| Compound | Space group | System | Functional | Remark | Result | lab value |
|---|---|---|---|---|---|---|
| In3GaSe3S | P3m1 | under -3% of biaxial strain in the (0001) plane (on the ordered crystal's own axes) | r2SCANh | - | theoretical largest energy gap near the Fermi level 1.936 eV; theoretical energy gap between occupied and unoccupied states 1.936 eV | - |
| ordered SrSe₀.₇₅S₀.₂₅ | #221 | neutral S-on-Se antisite defect, 32-atom cell | PBEsol | - | theoretical largest energy gap near the Fermi level 2.227 eV; theoretical energy gap between occupied and unoccupied states 2.227 eV | - |
| GeSe | #62 | under +2% of biaxial strain in the (100) plane | PBE | - | theoretical largest energy gap near the Fermi level 0.916 eV; theoretical energy gap between occupied and unoccupied states 0.916 eV | unstrained GeSe (orthorhombic, Pnma): band gap = 1.16 eV |
| Ga₅AlAs₆ | #156 | - | PBE+D3(BJ) | - | theoretical largest energy gap near the Fermi level 0.545 eV; theoretical energy gap between occupied and unoccupied states 0.545 eV | - |
| K₂GeAs₂ | #72 | neutral As vacancy, 30-atom cell | PBEsol | - | theoretical largest energy gap near the Fermi level 0.458 eV; theoretical energy gap between occupied and unoccupied states 0.142 eV | - |
| MgZnGeO₄ | #12 | - | RPBE | - | theoretical largest energy gap near the Fermi level 2.377 eV; theoretical energy gap between occupied and unoccupied states 2.377 eV | - |
| Cs₂ReCl₆ | #225 | - | rSCAN | - | theoretical largest energy gap near the Fermi level 1.826 eV; theoretical energy gap between occupied and unoccupied states 1.826 eV | - |
| CsIO₃ | #160 | neutral I self-interstitial, 35-atom cell | HSE06 | doubtful | theoretical largest energy gap near the Fermi level 2.155 eV | undoped CsIO3 (R3m): band gap = 4.2 eV (powder) |
| ZnTiO₂Cl₂ | - | 2D sheet | HSE03 | - | theoretical largest energy gap near the Fermi level 3.250 eV; theoretical energy gap between occupied and unoccupied states 3.250 eV | - |
| Zn4Si3GeN8 | P1 | - | r2SCAN0 | - | theoretical largest energy gap near the Fermi level 5.654 eV; theoretical energy gap between occupied and unoccupied states 5.654 eV | - |
| InAlO₃ | #194 | - | HSE06+D3(BJ) | - | theoretical largest energy gap near the Fermi level 3.788 eV; theoretical energy gap between occupied and unoccupied states 3.788 eV | - |
| MgI₂O₆ | #143 | neutral Li interstitial defect, 27-atom cell | vdW-DF-cx | - | theoretical largest energy gap near the Fermi level 2.832 eV; theoretical energy gap between occupied and unoccupied states 0.000 eV | - |